According to TM, fct CoPt (+1% uniaxial strain parallel to [001]) has a N(E) within ~0.2 eV of EF of 0.847 states/eV per atom, a mean carrier speed at the Fermi energy of 4.425 10⁵ m/s, a spin polarisation of the electronic states near the Fermi level of -55.42 %, a largest single-site spin moment (m_max) of 1.955 μ_B, a strain energy per atom of 0.876 meV/atom and a uniaxial tensile stress (negative in compression) of 2.242 GPa. In experiments on CoPt (P4/mmm), the ordered moment is 1.7 μB (for Co, on a powder).